First-principles data

When a Cd(B) center (site 3 of 3) in B₆Sb₅N [P31m] (1 of 18 replaced) is calculated with DFT (PBE), the lattice constant a is 6.165 Å, the lattice constant c is 5.991 Å, the avg. dopant–NN distance is 2.123 Å and the relative change in volume per atom is 4.146 %.

We ran DFT (PBE) on a (010) slab of TiHfSi₂ (~10 Å thick, indexed on the ordered crystal's axes, outermost Hf replaced by Nb) and found that its magnetic moment per atom is 0.06 μB per atom.

We ran DFT-LDA on a Bi(Se) center (site 3 of 3) in Mo₂Se₃Te [P3m1] (-1.5% biaxial strain in the (0001) plane, 1/12 doping) (remark: doubtful) and found that its total magnetization of the cell is 0.282 Bohr magnetons and its maximum local spin moment is 0.048 Bohr magnetons.

We ran DFT-LDA on HfTiGeSi3 [C2] and found that its formation energy from the elements is -0.57 eV atom⁻¹.

We ran r²SCAN+SOC on the (11-20) surface of PbSi7 [R3m] (9.9 Å film) and found that its theoretical bandgap energy is 0.00 eV.

In the lab, bulk AlH3 (R-3c) shows an optical gap of 3.72 eV (powder, UV-vis diffuse reflectance absorption edge). We ran HSE06+D3(BJ) on the (0 1 0) surface plane of γ-AlH₃ (t_film = 3.7 Å) and found that its theoretical bandgap energy is 4.41 eV.

When In₅PAs₄ [I-4m2] is calculated with DFT (PBEsol), the softest optical mode frequency at q = 0 (negative if unstable) is 42.93 cm^-1.

When the (1 0 0) surface plane of BaClBr [P4/nmm] (t_film = 4.9 Å) is calculated with PBE0@PBE, the theoretical direct gap Eg,dir is 7.238 eV.

As measured, SiO2 (C2221) has a volume of 15.08 Å³/atom (diffraction). We ran Tersoff (force field) on orthorhombic tridymite (SiO₂) [C222₁] and found that its atomic volume is 15.7 Å3/atom.

We ran PBE+D3(BJ) on Ga₄TeSe₃ [P2/m] and found that its mean interlayer d-spacing is 8.089 Å.

When a neutral V(Sr) center in TiNbSr₂O₆ [P4/mmm] (30-atom supercell) is calculated with DFT (PBEsol), the density of electronic states g(E) within roughly 0.4 eV on either side of the Fermi level is 0.126 states/eV per atom.

When the (11-20) surface of β-MoB2 [R-3m] (6.0 Å film) is calculated with DFT-LDA, the density of electronic states g(E) within roughly 0.2 eV on either side of the Fermi level is 0.444 states/eV per atom.